With HSE06@PBE, we obtain for the In3P2As (11-20) surface (space group P3m1) (8.4 Å film) an electron affinity of 3.7 eV. Calculations on the chalcopyrite AgAlSe2 (110) surface (8.4 Å film) with GGA-PBEsol yield an electron affinity of 4.0 eV. Calculations on the RbAsF6 (11-20) surface (space group R-3) (11.4 Å film) with GGA-PBEsol yield an electron affinity of 4.2 eV. With r2SCAN+D3(BJ), we obtain for a 2D sheet of ThTe2I2 (space group C2/m) (2 layers) an electron affinity of 4.3 eV. Calculations on the ordered GaP0.5Sb0.5 (11-20) surface (space group R3m) (8.1 Å film) with GGA-PBEsol yield an electron affinity of 3.9 eV. With r2SCAN+D4, we obtain for the (001) surface of CsI (space group Fm-3m) (7.8 Å film) an electron affinity of 1.1 eV. As measured, CsI (Pm-3m) has an electron affinity of 0.1 eV. Calculations on a 2D sheet of InS (space group P-6m2) (1 layer) with r2SCAN+D3(BJ) yield an electron affinity of 4.3 eV. Calculations on the ordered Ag2Se0.5Te0.5 (010) surface (space group Pc) (8.7 Å film) with LDA yield an electron affinity of 4.6 eV. With GGA-PBEsol, we obtain for the double perovskite MgLa2TiO6 (010) surface (8.4 Å film) an electron affinity of 2.9 eV. With GGA-PBE, we obtain for the wurtzite AlN (11-20) surface (space group P6_3mc) (9.3 Å film) an electron affinity of 2.8 eV. In experiments on AlN (wurtzite, P63mc), the electron affinity is 1.9 eV (298 K). With HSE06@PBE, we obtain for the ordered Ge0.5Sn0.5O2 (001) surface (space group P2_1/c) (5.1 Å film) an electron affinity of 6.1 eV. Calculations on a (001)-oriented surface of wulfenite (PbMoO4) (space group I4_1/a) (12.3 Å film) with RPBE yield an electron affinity of 4.2 eV. Calculations on the Cd2Hg2SeTe3 (11-20) surface (space group R3m) (4.6 Å film) with PBE+D3(BJ) yield an electron affinity of 3.5 eV. Calculations on the In2GaP2As (100) surface (space group Imm2) (6.2 Å film) with HSE06@PBE yield an electron affinity of 4.3 eV. With r²SCAN, we obtain for the ordered Sb2Se0.5Te2.5 (010) surface (space group Cm) (8.5 Å film) an electron affinity of 4.1 eV. With PBE+D3(BJ), we obtain for the Ag3PS4 (100) surface (space group Pmn2_1) (15.1 Å film) an electron affinity of 4.0 eV. Calculations on a 2D sheet of 2H-WTe2 (1 layer) with r²SCAN yield an electron affinity of 3.6 eV. With r²SCAN, we obtain for the SnGeSeTe (11-20) surface (space group R3m) (6.3 Å film) an electron affinity of 4.2 eV. Calculations on the (110) surface of zinc-blende SiGe (space group F-43m) (3.9 Å film, hydrogen-capped) with GGA-PBE yield an electron affinity of 2.8 eV. Calculations on the zinc blende GaP (110) surface (space group F-43m) (9.6 Å film) with r²SCAN yield an electron affinity of 4.4 eV. Experiment gives it an electron affinity of 3.74 eV ((110) face, photoemission ionisation energy less the band gap). Calculations on the CsInTe3 (010) surface (space group P2_1/c) (13.3 Å film) with GGA-PBE yield an electron affinity of 3.0 eV. With r²SCAN, we obtain for a neutral O-site vacancy (VO) (site 3 of 3) in a sheet of H2Al2SO3 (32-atom cell) (remark: doubtful) an electron affinity of 0.5 eV. Calculations on the LaSbO4 (100) surface (space group Pbcn) (8.1 Å film) with PBE0@PBE yield an electron affinity of 3.4 eV. With GGA-PBEsol, we obtain for the ordered Sn0.25Si0.25Ge0.5 (11-20) surface (space group P3m1) (6.2 Å film, hydrogen-capped) an electron affinity of 3.2 eV. Calculations on the ordered AlAs0.8Sb0.2 (100) surface (space group I-4m2) (8.2 Å film) with HSE yield an electron affinity of 4.0 eV. Calculations on a 2D sheet of BiSbTe3 (space group R3m) (2 layers) with r2SCAN+rVV10 (remark: doubtful) yield an electron affinity of 4.3 eV. Calculations on the (100) surface of KLaTiO4 (space group P4/nmm) (3.8 Å film) with GGA-PBEsol yield an electron affinity of 1.7 eV. With GGA-PBEsol, we obtain for the (110) surface of cubic BAs (space group F-43m) (15.3 Å film) an electron affinity of 4.9 eV. With r²SCAN, we obtain for the Ga3AsSb2 (100) surface (space group I-4m2) (6.3 Å film) an electron affinity of 4.6 eV. Calculations on a 2D sheet of ZrSSe (space group P3m1) (2 layers) with LDA (remark: doubtful) yield an electron affinity of 5.4 eV. Calculations on a 2D sheet of romarchite (SnO) (2 layers) with PBE+D3(BJ) yield an electron affinity of 3.5 eV. As measured, SnO (P4/nmm) has an electron affinity of 3.8 eV (printed film about 4 nm thick, UPS). With r²SCAN, we obtain for the In2AlAs2Sb (100) surface (space group Imm2) (6.4 Å film) an electron affinity of 4.6 eV.